Computed values

## trigonal Y₂Pt₃PdAl₂ (P3m1), ε_[0001] = -1%, uniaxial
r2SCAN results
volume: 18.6 Å³/atom

## monoclinic Y₂ScAlN₄ (C2/m), ε_[010] = +1%, uniaxial
PET-MAD-S 1.6 (machine-learned potential) results
energy relative to the unstrained cell: 1.046 meV/atom
uniaxial stress, positive in tension: 2.626 GPa

## monoclinic Y₂WMoSi₂C (Cm), uniaxial [001] strain of +2%, laterally clamped
LDA results
calculated band gap: 0.00 eV

## monoclinic benzene (C₆H₆) (P2₁/c)
mBEEF results
remark: doubtful
hole mass (harmonic mean over directions): 3.037 m_e

## tetragonal SrLi₂SiTe₄ (P-42₁m)
PBEsol results
formation energy: -0.57 eV/atom

## orthorhombic CdHg₄SeTe₄ (Imm2)
r2SCAN results
density: 7.320 g/cm³
mean distance to the nearest neighbour: 2.772 Å
lattice constant a: 4.593 Å
lattice constant b: 22.94 Å
lattice constant c: 6.476 Å
mean distance from the Hg site to its 4 nearest neighbours: 2.821 Å

## tetragonal ScPt₆Cd (P4/mmm), using the ScPt₆Zn cell parameters
r2SCAN results
density of states within about 0.2 eV of the Fermi level: 0.770 states/eV per atom
shear modulus (Hill average): 97.09 GPa
Young's modulus (Hill average): 259.5 GPa
elastic constant C11: 358.3 GPa
elastic constant C12: 209.2 GPa
elastic constant C13: 221.7 GPa

## tetragonal TaPd (P4/nmm)
r2SCAN results
lattice constant a: 3.291 Å
lattice constant c: 6.073 Å
density: 14.51 g/cm³
mean distance to the nearest neighbour: 2.699 Å
shortest distance from Ta to its first shell of neighbours: 2.699 Å
longest distance from Ta to its first shell of neighbours: 3.291 Å

## trigonal TaFeAgO₆ (P312)
r2SCAN results
formation energy: -1.62 eV/atom

## PtNiCu3Al5 (Cm)
r2SCAN results
formation energy: -0.49 eV/atom

## tetragonal AgGaTe₂ (P-4m2)
PET-OMat-S (machine-learned potential) results
volume: 31.8 Å³/atom
lab value: AgGaTe2 (I-42d): volume = 29.51 Å³/atom (diffraction)

## monoclinic Na₄AlGaF₁₀ (C2/m)
LDA results
calculated smallest direct gap: 5.685 eV